Calculated properties

ordered Mg0.5Zn0.5O [R3m, No. 160], Fe incorporated on the Zn sublattice, +3% (0001) biaxial strain ({111} of the parent cubic lattice), 1 out of 7 replaced by HSE06 -> calculated widest band gap in the vicinity of the Fermi level 1.815 eV, calculated energy gap between occupied and unoccupied states 0.743 eV, M_tot per cell 4.007 μB, maximum site-projected spin moment 3.607 μB; vs measured: Mg0.5Zn0.5O (alloy): band gap = 4.5 eV (film, metastable solid solution)
ordered WSe1.5Te0.5 [P3m1, No. 156] by HSE03 -> calculated widest band gap in the vicinity of the Fermi level 1.045 eV, calculated energy gap between occupied and unoccupied states 1.045 eV
HgZnSeTe [P2, No. 3], neutral Se vacancy defect (3-fold site), supercell of 24 atoms by PBE0@PBE -> calculated widest band gap in the vicinity of the Fermi level 1.444 eV, calculated energy gap between occupied and unoccupied states 1.444 eV
ordered Ga0.5Al0.5N [P3m1, No. 156] by HSE06@PBE -> calculated widest band gap in the vicinity of the Fermi level 3.991 eV, calculated energy gap between occupied and unoccupied states 3.991 eV
rutile GeO2 [P42/mnm], Hf substituting for Ge, 1 in 8 by HSE06@PBE -> calculated widest band gap in the vicinity of the Fermi level 3.505 eV, calculated energy gap between occupied and unoccupied states 3.505 eV; vs measured: undoped GeO2 (rutile, P42/mnm): band gap = 4.68 eV
Ti2N2O [Cc, No. 9], C incorporated on the N sublattice (site 1 of 2), 25% C-doped by HSE06 -> calculated widest band gap in the vicinity of the Fermi level 1.063 eV, calculated energy gap between occupied and unoccupied states 1.063 eV, M_tot per cell 1 μB, maximum site-projected spin moment 0.316 μB
fluorite-type strontium fluoride, Se incorporated on the F sublattice, 1 out of 16 by HSE06 -> calculated widest band gap in the vicinity of the Fermi level 4.433 eV, calculated energy gap between occupied and unoccupied states 1.180 eV, M_tot per cell 1 μB, maximum site-projected spin moment 0.525 μB
GaAl2PAs2 [Cm], Te substituting for P, 16.7% Te by optB88-vdW -> calculated widest band gap in the vicinity of the Fermi level 1.566 eV, calculated energy gap between occupied and unoccupied states 0.000 eV
Sc3InAlN5 [R3m, No. 160] by PW91 -> calculated widest band gap in the vicinity of the Fermi level 0.938 eV, calculated energy gap between occupied and unoccupied states 0.938 eV
GaAl2Sb3 [P3m1] by PBEsol -> calculated widest band gap in the vicinity of the Fermi level 0.383 eV, calculated energy gap between occupied and unoccupied states 0.383 eV
trigonal Cs3Sb2Br9 [P-3m1] by HSEsol -> calculated widest band gap in the vicinity of the Fermi level 2.544 eV, calculated energy gap between occupied and unoccupied states 2.544 eV; vs measured: optical gap = 2.3 eV (powder)
Zn2SnGeO6 [R3, No. 146], neutral Sn-on-Ge antisite defect, supercell of 40 atoms by HSE06@PBE -> calculated widest band gap in the vicinity of the Fermi level 2.999 eV, calculated energy gap between occupied and unoccupied states 2.999 eV
WMoSeTe3 [P3m1, No. 156] by optB88-vdW -> calculated widest band gap in the vicinity of the Fermi level 0.620 eV, calculated energy gap between occupied and unoccupied states 0.620 eV
ordered Mg0.125Zn0.875O [P3m1, No. 156], neutral O vacancy defect (site 7 of 8), supercell of 48 atoms by HSE06 -> calculated widest band gap in the vicinity of the Fermi level 2.267 eV, calculated energy gap between occupied and unoccupied states 2.267 eV
ordered Ga0.25Al0.75N [P3m1, No. 156], C incorporated on the N sublattice (site 2 of 4), +3% (0001) epitaxial strain, dopant fraction 1/16 by B3LYP -> calculated widest band gap in the vicinity of the Fermi level 3.481 eV, calculated energy gap between occupied and unoccupied states 0.000 eV, M_tot per cell 1 μB, maximum site-projected spin moment 0.289 μB; vs measured: Ga0.25Al0.75N (alloy, wurtzite, P63mc): band gap = 5.25 eV (film, 300 K, deep-UV photoluminescence)
lithium hydrosulfide [Ama2, No. 40] by r²SCAN+rVV10 -> calculated widest band gap in the vicinity of the Fermi level 3.784 eV, calculated energy gap between occupied and unoccupied states 3.784 eV
ordered Sn0.2Si0.8C [P3m1, No. 156] by HSEsol -> calculated widest band gap in the vicinity of the Fermi level 1.654 eV, calculated energy gap between occupied and unoccupied states 1.654 eV
In3AlO6 [R3] by HSE06@PBE -> calculated widest band gap in the vicinity of the Fermi level 3.103 eV, calculated energy gap between occupied and unoccupied states 3.103 eV
ZnAl6SnN8 [Pm, No. 6] by PBE+D3(BJ) -> calculated widest band gap in the vicinity of the Fermi level 2.244 eV, calculated energy gap between occupied and unoccupied states 2.244 eV
ordered GaP0.4As0.6 [R3m, No. 160], C incorporated on the P sublattice (site 2 of 2), 1 out of 8 by PBE -> calculated widest band gap in the vicinity of the Fermi level 0.848 eV, calculated energy gap between occupied and unoccupied states 0.000 eV; vs measured: undoped GaP0.4As0.6 (alloy, F-43m): band gap = 1.91 eV (300 K)
LaYAl2O6 [R32, No. 155], Si incorporated on the Al sublattice, 1 out of 8 by PBEsol -> calculated widest band gap in the vicinity of the Fermi level 4.373 eV, calculated energy gap between occupied and unoccupied states 0.000 eV
willemite-II silicon nitride, In incorporated on the Si sublattice, 1 out of 12 by LDA -> calculated widest band gap in the vicinity of the Fermi level 3.766 eV, calculated energy gap between occupied and unoccupied states 0.000 eV; vs measured: undoped Si3N4 (amorphous): band gap = 5.0 eV (approximate value)
Ga2PAs [P2], neutral As-on-P antisite (site 2 of 2), 32-atom cell by LDA -> calculated widest band gap in the vicinity of the Fermi level 1.051 eV, calculated energy gap between occupied and unoccupied states 1.051 eV; vs measured: undoped GaP0.5As0.5 (alloy, F-43m): band gap = 2.05 eV
InGa5N6 [P3m1, No. 156] by r²SCANh -> calculated widest band gap in the vicinity of the Fermi level 1.846 eV, calculated energy gap between occupied and unoccupied states 1.846 eV
hexagonal WO3 [P6/mmm], Nb substituting for W, 11.1% Nb by LDA -> calculated widest band gap in the vicinity of the Fermi level 0.597 eV, calculated energy gap between occupied and unoccupied states 0.000 eV; vs measured: WO3 (hexagonal, P6/mmm): optical gap = 3.17 eV (nanostructure, hydrothermal nanosheet film grown with 20% ethanol, UV-Vis Tauc plot)
Bi3SbSe3Te3, sheet by PBE -> calculated widest band gap in the vicinity of the Fermi level 0.887 eV, calculated energy gap between occupied and unoccupied states 0.887 eV
In3GaSe3S [P3m1], neutral In vacancy (next to 1 In and 3 Se), 32-atom cell by r2SCAN -> calculated widest band gap in the vicinity of the Fermi level 0.444 eV, calculated energy gap between occupied and unoccupied states 0.000 eV
NaReO4 [I41/a], N substituting for O, 6.25% N by HSE06@PBE -> calculated widest band gap in the vicinity of the Fermi level 2.264 eV, calculated energy gap between occupied and unoccupied states 1.684 eV, M_tot per cell 1 μB, maximum site-projected spin moment 0.247 μB
β-quartz-type beryllium fluoride by PBE0 -> calculated widest band gap in the vicinity of the Fermi level 11.20 eV, calculated energy gap between occupied and unoccupied states 11.20 eV
lead tungstate [C2/c, No. 15], neutral W-on-Pb antisite defect, supercell of 24 atoms by PBE -> calculated widest band gap in the vicinity of the Fermi level 1.904 eV, calculated energy gap between occupied and unoccupied states 0.238 eV; vs measured: undoped PbWO4 (I41/a): optical gap = 4.3 eV (exciton peak from polarized reflectivity)
wurtzite-stannite silver zinc tin sulfide, As incorporated on the S sublattice (site 1 of 3), 1 out of 16 by r2SCAN -> calculated widest band gap in the vicinity of the Fermi level 0.507 eV, calculated energy gap between occupied and unoccupied states 0.159 eV
MgZnSn2O6 [R3], neutral Sn-on-Zn antisite, 40-atom cell by HSE06@PBE -> calculated widest band gap in the vicinity of the Fermi level 2.836 eV, calculated energy gap between occupied and unoccupied states 1.314 eV